Calculated properties

formula; space group; system; theory; result; experiment
trigonal ZnSiN2; No. 156; -; GGA-PBEsol; hole mass (harmonic mean over directions) 0.634 m_e; -
hexagonal WSi2; No. 191; -; r²SCAN; volume 13.7 Å³ per atom; WSi2 (I4/mmm): volume = 13.48 Å³/atom (diffraction)
Mo2SeS3; -; two-dimensional crystal, uniaxially strained by +1.2% along a shortest lattice vector; GGA-PBE; "energy relative to the unstrained cell 1.384 meV/atom; uniaxial stress, positive in tension 1.349 N/m"; -
trigonal Cd2AsI; No. 156; -; LDA; volume 31.1 Å³ per atom; -